## orthorhombic LaTaO₄, biaxial ε_∥ = +1.5%, (001) plane
DFT (PBE) results
calculated band gap: 3.2 eV

## WMoS4, sheet, +0.8% uniaxial strain along a shortest lattice vector
revPBE results
VBM depth below vacuum: 5.7 eV

## B33 CuZr
rev-vdW-DF2 results
volume: 18 Å³ per atom

## aluminum indium nitride (Al₃InN₄) (space group P6₃mc, no. 186), biaxial ε_∥ = +2%, (0001) plane
DFT (PBEsol) results
volume: 12 Å³ per atom

## thulium antimonide (TmSb) (space group F4̄3m, no. 216)
r²SCAN+rVV10 results
volume: 41 Å³ per atom
experiment: TmSb (Fm-3m): volume = 29.65 Å³/atom (diffraction)

## Fe2P-type Pt2Ge (space group P-62m), +1.5% uniaxial strain along [1-100]
PET-OMAD-S (machine-learned potential) results
strain energy per atom: 0.983 meV/atom
uniaxial stress (tension positive): 1.323 GPa

## copper niobium oxide (CuNbO₃) (space group R3̄c, no. 167)
SevenNet-l3i5 (machine-learned potential) results
formation energy per atom: -1.8 eV atom⁻¹

## tin magnesium oxide (Sn₅MgO₆) (space group P4mm, no. 99)
rev-vdW-DF2 results
calculated E_g (direct): 1.521 eV

## Ba₂Sb₂O₅ (space group P2₁/c, no. 14), biaxial ε_∥ = +1%, (001) plane
GLLB-SC results
calculated band gap: 3.2 eV

## Mg₂IBr₃, two-dimensional crystal
rev-vdW-DF2 results
calculated band gap: 3.4 eV

## silver aluminum telluride (AgAlTe₂) (space group R3̄m, no. 166)
PET-MAD-S 1.6 (machine-learned potential) results
remark: without LO-TO splitting
highest optical phonon frequency at Γ: 279 cm^-1

## RbKDy2S4 (space group C2/m)
PET-OMat-S (machine-learned potential) results
formation energy per atom: -1.9 eV atom⁻¹